## β-GaSe, isolated sheet, 2 layers
PBE+D3(BJ) results
E_vac − E_VBM: 5.5 eV
experimental value: GaSe (P-6m2): ionisation energy 5.4 eV (ultraviolet photoemission in ultrahigh vacuum)

## Fe3Sn (space group P63/mmc), (0001) surface, 8.5 Å film
DFT-LDA results
net spin moment: 1.6 μ_B/atom

## In2AlAs3 (space group #156), (11-20) facet, 4.3 Å film
HSEsol results
E_vac − E_VBM: 5.8 eV

## MnSe (space group #166)
DFT (PBE) results
a-axis lattice constant: 3.823 Å
lattice parameter c: 9.314 Å

## ordered Si1.5Ge0.5C (space group #25), neutral silicon vacancy (VSi) (site 3 of 4), 24-atom cell, from the pure elements
revPBE results
remark: doubtful: it includes the strain energy of another functional's geometry
ΔEf: 0.1 eV

## cubic InN
DFT (PBEsol) results
remark: doubtful
isotropic shear modulus μ (Hill approximation): 49.02 GPa
VRH-averaged elastic modulus E: 131.2 GPa
c11: 169.6 GPa
c12: 118.4 GPa
c44: 75.66 GPa
ν (Hill average): 0.339

## CuAlSe2 (space group Amm2), In substituting for Al, 1 in 9
DFT-LDA results
substitution energy: 0.7 eV

## SnSi7 (space group P3m1), neutral Sn vacancy, 32-atom cell
DFT (PBEsol) results
density of states within about 0.4 eV of the Fermi energy: 0.212 states/eV per atom